r2SCAN gives triclinic ZrMo2O5 (P1, no. 1) (remark: the magnetic order is undecided) a net magnetic moment μ of 0.00 μB/atom. r2SCAN predicts that orthorhombic YZrO2N (Ibca, no. 73) has a compression modulus of 176 GPa. DFT (r2SCAN) gives tetragonal Co2O3 (I-4m2, no. 119) (start: r²SCAN) an energy gap Eg of the r²SCAN calculation used as input to G₀W₀ of 0.83 eV. HSE06 predicts that Gd3Y13O23 (P1) has a calculated VBM–CBM gap of 1.67 eV. r2SCAN predicts that a (001)-oriented monoclinic K2Mg2TeO6 surface (C2/m, no. 12) (remark: may be polar) has a γ_surf of 1.91 J m-2. r2SCAN+U gives orthorhombic CuAlO(AsO4) (Pnma, no. 62) a calculated density of 4.62 g/cm^3 and a signed distance to the hull of all other phases (positive above) of 38 meV atom⁻¹. Experimentally, CuAlO(AsO4) (urusovite, P21/c) has a density of 3.93 g/cm³ (calculated from X-ray cell). r2SCAN+rVV10 gives orthorhombic PbSnS3 (Pnma, no. 62) a calculated minimum direct energy gap of 1.24 eV. As measured, PbSnS3 (Pnma) has a band gap of 1.05 eV (orthorhombic). HSE06 predicts that rhombohedral Ni2Bi3 (R-3c, no. 167) has a calculated VBM–CBM gap of 0.00 eV. r2SCAN+U gives tetragonal Ti4O5 (I4/m, no. 87) a mean atomic volume of 10.6 Å^3/atom. r2SCAN gives hexagonal Co2Ge (P6_3/mmc, no. 194) a calculated VBM–CBM gap of 0.00 eV. Experiment gives it a band gap of 0 eV (hexagonal, metallic, no gap). r2SCAN+U+rVV10 predicts that trigonal Pb2TiO3 (P-3, no. 147) has a formation energy per atom of -2.02 eV per atom. r2SCAN predicts that a (01-12)-oriented trigonal Cr2TiCN2 surface (P-3m1, no. 164) has a γ_surf of 1.64 J m-2. r2SCAN+U gives BaNi2SiO6 (P21/m) a calculated density of 4.84 g/cm^3 and a signed distance to the hull of all other phases (positive above) of 53 meV atom⁻¹. PET-MAD, harmonic, on a structure that the potential relaxed and DFT didn't gives trigonal Rh2Al2Bi (P-3m1, no. 164) a minimum optical mode frequency at Γ from a machine-learning force field (MLFF, imaginary modes negative) of 4 cm-1, a ML-potential frequency of the top Gamma-point phonon excluding the LO shift of 350 cm-1, a lowest phonon frequency at cell-doubling wavevectors from a machine-learning potential (negative if imaginary) of 2 cm-1, a frequency of the most unstable phonon mode with a machine-learned interatomic potential (negative, or 0 if all modes are stable) of 0 cm-1, an upper limit of the phonon spectrum predicted by an ML potential of 402 cm-1 and a ⟨ωph⟩ (ML potential) of 197 cm-1. r2SCAN+U+rVV10 predicts that epsilon-Fe2O3 has a formation energy per atom of -1.68 eV per atom. As measured, Fe2O3 (Pna21) has a formation enthalpy of -797.9 kJ/mol (acid solution calorimetry). r2SCAN gives hexagonal InTiO (P-6m2, no. 187) a formation energy per atom of -1.53 eV per atom. r2SCAN predicts that orthorhombic W2MoN5 (Cmcm, no. 63) has a formation energy per atom of -0.33 eV per atom. r2SCAN+DMFT at 600 K with a fixed double counting, paramagnetic gives Ba2Fe3IrAs4 (C222) (double counting: fixed, bands: r2scan, kelvin: 600) a PM-state E_gap (DMFT) of 0.0 eV. r2SCAN gives monoclinic Sc2CrMoN5 (P2_1/c, no. 14) a calculated minimum direct energy gap of 0.56 eV. r2SCAN+U gives monoclinic Li2FeSiO4 (P2_1/c, no. 14) a calculated density of 3.22 g/cm^3 and a signed distance to the hull of all other phases (positive above) of -23 meV atom⁻¹. r2SCAN predicts that pseudowollastonite-type BaGeO3 has a calculated density of 4.68 g/cm^3, a signed distance to the hull of all other phases (positive above) of -32 meV atom⁻¹ and an E_coh of 5.39 eV per atom. As measured, BaGeO3 (hexagonal) has a density of 4.73 g/cm³. r2SCAN gives tetragonal ZnTi2GeS6 (I4_1/amd, no. 141) a calculated VBM–CBM gap of 0.13 eV. r2SCAN predicts that SrW2O7 (P21/c) has a formation energy per atom of -2.59 eV per atom. r2SCAN gives ZrTi2Co (Cmcm) a formation energy per atom of -0.14 eV per atom. r2SCAN gives a (101)-oriented orthorhombic Ta2BC surface (Cmcm, no. 63) an electron work function of 3.98 eV. r2SCAN predicts that monoclinic AgMg2InS4 (Cm, no. 8) has a formation energy per atom of -1.09 eV per atom. r2SCANh gives monoclinic Cu3RuO4 (C2/m, no. 12) a calculated minimum direct energy gap of 1.16 eV and a calculated density of 6.27 g/cm^3. HSE06 predicts that trigonal ZnMnO2 (P3m1, no. 156) has a maximum on-site magnetic moment of 3.99 Bohr magnetons, a μ_0M_s of 0.00 T and an energy advantage of parallel spin alignment over the best alternative arrangement of -121 meV per magnetic atom. r2SCAN+rVV10 gives chalcopyrite LiInTe2 a net magnetic moment μ of 0.00 μB/atom. r2SCAN+U gives tetragonal CoRuBO5 (P4/nmm, no. 129) a calculated minimum direct energy gap of 1.46 eV. r2SCAN+rVV10 gives triclinic RhZn3As3 (P1, no. 1) a calculated density of 6.85 g/cm^3, a signed distance to the hull of all other phases (positive above) of 78 meV atom⁻¹, an E_coh of 3.14 eV per atom and a density of states at the Fermi level of 0.09 per eV per atom. r2SCAN+rVV10 predicts that a (101)-oriented orthorhombic BiPaCl8 surface (Pnma, no. 62) has a γ_surf of 0.08 J m-2.